First-principles data

When HoAl2 (Fd-3m) is measured, the saturation moment per atom is 3.05 μB (single crystal, 2 K, magnetization). r²SCAN gives HoAl2 (space group Fd-3m) (remark: 4f moments left out) a magnetic moment of 0.00 μ_B/atom.
r2SCAN+rVV10 predicts that Sr4NTe2F (space group P4mm) has a magnetic moment of 0.00 μ_B/atom.
r²SCAN predicts that TbCoGe3 (space group Cmmm) (remark: 4f moments left out) has a magnetic moment of 0.00 μ_B/atom.
r2SCAN+rVV10 gives Tl2Ag2SiS4 (space group Ibam) a magnetic moment of 0.00 μ_B/atom.
r2SCAN+rVV10 predicts that BaCuAs (space group P6_3/mmc) has a magnetic moment of 0.00 μ_B/atom.
r2SCAN+rVV10 predicts that NaPaO3 (space group Pnma) has a magnetic moment of 0.00 μ_B/atom.
r²SCAN gives ScNiAs (space group Pnma) a magnetic moment of 0.00 μ_B/atom.
PBE gives Pt3In8 (space group Cmmm) a magnetic moment of 0.00 μ_B/atom.
r²SCAN gives WBe71 (space group P-62m) a magnetic moment of 0.00 μ_B/atom.
r²SCAN gives Mn4Al5Bi (space group P4/nmm) a magnetic moment of 0.00 μ_B/atom.
r²SCAN gives LiNb3O4 (space group P-4m2) (remark: the magnetic order is undecided) a magnetic moment of 0.00 μ_B/atom.
r²SCAN predicts that Ti5Nb5Ge6 (space group Amm2) has a magnetic moment of 0.00 μ_B/atom.